First-principles data

With vdW-DF2, we obtain for KSnFI2 (P2_1/m) a volume of 35.9 Å³/atom.
Calculations on AgAlSe2 (P3m1) (-0.75% uniaxial strain along [1-100]) with PBE0 yield a volume of 21.3 Å³/atom. In experiments on unstrained AgAlSe2 (I-42d), the volume is 23.83 Å³/atom (diffraction).
Calculations on scandium gallium oxide (Sc3GaO) (P6_3/mmc) with hybrid DFT (HSE06) yield a volume of 16.7 Å³/atom.
With DFT (LDA), we obtain for vanadium aluminum carbide MAX phase (P6_3/mmc) a volume of 11.5 Å³/atom.
Calculations on calcium tin oxide (CaSn2O5) (C2/c) with rigid-ion Morse (force field) yield a volume of 14.2 Å³/atom.
Calculations on ordered SrS0.5Se0.5 (R3m) with BLYP yield a volume of 31.1 Å³/atom.
With PET-MAD-S 1.6 (machine-learned potential), we obtain for α-ditungsten carbide (P-3m1) a volume of 12.5 Å³/atom.
Calculations on Ca4GeAs (P4/mmm) with PET-OMat-S (machine-learned potential) yield a volume of 30.0 Å³/atom.
With SG4, we obtain for V2Ni4Al3Ga3 (I4/mmm) a volume of 12.5 Å³/atom.
Calculations on ordered Zr0.5Ti1.5Pd (Amm2) with DFT-PBEsol yield a volume of 16.6 Å³/atom.
Calculations on ZnCd4SSe4 (Imm2) with DFT (r2SCAN) yield a volume of 26.8 Å³/atom.
Calculations on ordered In0.5Ga0.5S (P2_1/m) (+0.8% biaxial strain in the (010) plane) with hybrid DFT (HSE06) yield a volume of 29.6 Å³/atom.
Calculations on the Ti-Co-Ag compound Ti3Co2Ag (P4/mmm) with optPBE-vdW yield a volume of 14.7 Å³/atom.
With DFT (r2SCAN), we obtain for Ru (R-3m) a volume of 13.5 Å³/atom. When Ru (P63/mmc) is measured, the volume is 13.57 Å³/atom (diffraction).
With DFT (r2SCAN), we obtain for Pb2Sn2Se2STe (Cm) a volume of 29.4 Å³/atom.
With AM05, we obtain for magnesium silver tin selenide (MgAg2SnSe4) (I-42m) (-0.5% biaxial strain in the (100) plane) a volume of 27.0 Å³/atom.
Calculations on lanthanum yttrium oxide (LaYO4) (P1) (+4.5% biaxial strain in the (010) plane) with hybrid DFT (HSE06) yield a volume of 15.0 Å³/atom.
With DFT (r2SCAN), we obtain for KAl2F7 (Cmmm) a volume of 11.1 Å³/atom.
Calculations on titanium nickel palladium germanide (Ti3NiPd2Ge3) (Amm2) with DFT-PBEsol yield a volume of 14.6 Å³/atom.
Calculations on zinc oxide (ZnO) (F-43m) with AFQMC yield a volume of 11.9 Å³/atom. Experimentally, ZnO (P63mc) has a volume of 11.90 Å³/atom (293 K, diffraction).
Calculations on Pt2Ni2CuRu3 (Fmmm) (+1% biaxial strain in the (001) plane) with DFT (r2SCAN) yield a volume of 13.2 Å³/atom.
With DFT-PBEsol, we obtain for MoAl (Fd-3m) a volume of 14.7 Å³/atom.
Calculations on the Nb-Au compound NbAu2 (P6/mmm) (at 8 GPa) with DFT-PBEsol yield a volume of 16.2 Å³/atom. In experiments on NbAu2 (P6/mmm) at ambient pressure, the volume is 16.69 Å³/atom (diffraction).
With DFT (r2SCAN), we obtain for Ag2CdSiSe3Te (Cm) (-1.5% biaxial strain in the (100) plane) a volume of 26.6 Å³/atom.